Calculated properties

1. Y4Hf3 (I4/mmm), +1% biaxial strain in the (001) plane: HSE06 hybrid DFT (remark: doubtful: the average over energy may be far from the value at the Fermi level itself, and can even change the other way) density of states within about 0.2 eV of the Fermi energy 1.041 states/eV per atom
2. TiHf3S6Se2 (R-3m): HSE06 hybrid DFT median optical excitation energy 4.105 eV
3. C<sub>14</sub>H<sub>8</sub>Se<sub>2</sub> (No. 14): r²SCAN+D4 formation energy per atom 0.04 eV per atom
4. carbon ditelluride (No. 60), at a pressure of 1 GPa: rVV10 minimum optical phonon frequency ω<sub>min</sub> at the Γ point (imaginary modes negative) 13.28 1/cm
5. layered perovskite Sr<sub>2</sub>MoO<sub>4</sub>, uniaxial [001] strain of -1%: CHGNet 0.3.0 (machine-learned potential) strain energy per atom 0.456 meV per atom, stress along the uniaxial loading direction (positive for tension) -0.952 GPa
6. Li2InNiF8 (Cmmm): PBEsol+SOC maximum atom-resolved spin moment 0.794 Bohr magnetons, highest atom-resolved orbital moment m<sub>L</sub> in absolute value 0.042 Bohr magnetons
7. Li<sub>2</sub>Ba<sub>7</sub>Cd<sub>2</sub>P<sub>12</sub>O<sub>40</sub> (No. 2): RS-DDH theoretical band gap 7.52 eV
8. WTaSi<sub>4</sub>C<sub>6</sub> (No. 156): SevenNet-0 (machine-learned potential) V/N 11.4 Å³ per atom
9. CrCo4Ga3 (P4/mmm), at 8 GPa: GGA-PBEsol cell parameter a 2.808 angstrom, unit-cell edge length c 11.15 angstrom, density 9.383 g cm⁻³, average nearest-neighbor distance 2.418 angstrom, d<sub>min</sub>(Cr–first shell) 2.394 angstrom, d<sub>max</sub> from Cr to its first coordination shell 2.394 angstrom
10. montroydite (mercury oxide) (No. 62), uniaxial [010] strain of -1.6%: HSE06+BSE median optical excitation energy 5.462 eV
11. GaCu2Ag (P4/mmm): OFR2 density of states within about 0.2 eV of the Fermi energy 0.281 states/eV per atom, mean Fermi speed 10.52 10⁵ m/s
12. Ag6Si (P4/mmm): PET-OMat-S (machine-learned potential) stiffness matrix element C44 32.21 GPa, ν (Hill average) 0.373, isotropic aggregate V<sub>P</sub> 3.530 km s⁻¹, transverse wave speed c<sub>T</sub> in a polycrystalline solid 1.589 km s⁻¹, θ<sub>D</sub> from elastic constants 202.8 K
13. Y<sub>4</sub>Ir<sub>7</sub>Ge<sub>6</sub> (No. 229): GGA-PBEsol density of states within about 0.4 eV of the Fermi energy 0.385 states/eV per atom, Hill shear modulus 106.5 GPa, Hill-averaged Young's modulus 265.7 GPa, stiffness matrix element C11 303.1 GPa, stiffness matrix element C12 111.5 GPa, stiffness matrix element C44 114.2 GPa
14. Y2TeS (R3m): DFT-LDA density of states within about 0.2 eV of the Fermi energy 0.168 states/eV per atom, mean Fermi speed 3.399 10⁵ m/s, relative energy E<sub>rel</sub> (reference: P63/mmc structure) 19.36 meV per atom, Hill shear modulus 54.01 GPa, Hill-averaged Young's modulus 135.2 GPa, ν (Hill average) 0.252
15. NiO (Pm-3m): r2SCAN meta-GGA (remark: not the ground state) density of states within about 0.2 eV of the Fermi energy 1.018 states/eV per atom, mean Fermi speed 2.040 10⁵ m/s, spin polarization ratio near the Fermi energy -100 %, maximum atom-resolved spin moment 1.484 Bohr magnetons [expt.: NiO (rhombohedrally distorted rocksalt, antiferromagnetic, Fm-3m): ordered moment 1.9 μB (for Ni, 7.7 K, neutron powder diffraction)]
16. InAlAsSb (No. 59): GGA-PBEsol V/N 22.2 Å³ per atom
17. Cs<sub>2</sub>SrCdSb<sub>2</sub> (No. 115): GGA-PBEsol conduction-band effective mass 0.13 m_0
18. LiLa<sub>2</sub>RuO<sub>6</sub> (No. 12), under biaxial strain of -3.6% in the (001) plane: WC maximum atom-resolved spin moment 1.801 Bohr magnetons [expt.: unstrained LiLa2RuO6 (P21/c): ordered moment 2.2 μB (powder, for Ru, neutron diffraction)]
19. InGa<sub>2</sub>N<sub>2</sub>Sb (No. 156): HSE06 hybrid DFT theoretical band gap 0.00 eV
20. RuAuCu<sub>4</sub> (No. 47): PET-OMat-S (machine-learned potential) Hill shear modulus 39.14 GPa, Hill-averaged Young's modulus 108.3 GPa, ν (Hill average) 0.383, isotropic aggregate V<sub>P</sub> 4.244 km s⁻¹, transverse wave speed c<sub>T</sub> in a polycrystalline solid 1.847 km s⁻¹, θ<sub>D</sub> from elastic constants 262.0 K
21. Fr<sub>3</sub>RbBrCl<sub>3</sub> (No. 38): GGA-PBEsol conduction-band effective mass 0.35 m_0
22. gallium antimonate (No. 12): GW (G0W0 from r²SCAN) theoretical band gap 3.75 eV
23. Pb (Im-3m), +1% uniaxial strain along [001]: MEAM (force field) strain energy per atom 0.174 meV per atom, stress along the uniaxial loading direction (positive for tension) 0.203 GPa
24. Pt<sub>2</sub>P (No. 123): GGA-PBEsol formation energy per atom -0.23 eV per atom
25. In8As7Sb (R3), +3% uniaxial strain along [11-20]: PBE0 theoretical band gap 0.81 eV
26. Ce<sub>2</sub>AgAuGe<sub>2</sub> (No. 156): r2SCAN meta-GGA density of states within about 0.2 eV of the Fermi energy 0.321 states/eV per atom, spin polarization ratio near the Fermi energy 76.61 %, maximum atom-resolved spin moment 0.982 Bohr magnetons
27. La<sub>3</sub>B<sub>2</sub>C<sub>2</sub>O<sub>2</sub> (No. 12): MACE-MPA-0 (machine-learned potential) V/N 15.1 Å³ per atom
28. ZrTaPt<sub>8</sub> (No. 65), in the unit cell of ZrTaAu<sub>8</sub>: HSE06 hybrid DFT density of states within about 0.2 eV of the Fermi energy 0.976 states/eV per atom
29. Ga<sub>5</sub>NPAs<sub>3</sub> (No. 1), 45% unlike-species pairs, P1 ordering: r²SCAN0 (remark: doubtful: it includes the strain energy of another functional's geometry) energy difference ΔE with respect to the Cm arrangement having 42% dissimilar-atom pairs 2.137 meV per atom
30. Na<sub>2</sub>Bi<sub>2</sub>O<sub>2</sub>SSe (No. 35), atomic ordering with Cmm2 symmetry: GGA-PBEsol (remark: doubtful: it relaxed to a cell whose proportions differ from the given one's by over 8%) conduction-band effective mass 0.24 m_0
31. HfWMn<sub>4</sub> (No. 164): GGA-PBEsol density of states within about 0.4 eV of the Fermi energy 1.347 states/eV per atom, Hill shear modulus 89.78 GPa, Hill-averaged Young's modulus 242.3 GPa, stiffness matrix element C11 391.1 GPa, stiffness matrix element C12 226.3 GPa, stiffness matrix element C13 191.9 GPa
32. RhPdAs (No. 129), uniaxial [100] strain of -0.8%: vdW-DF-cx theoretical band gap 0.00 eV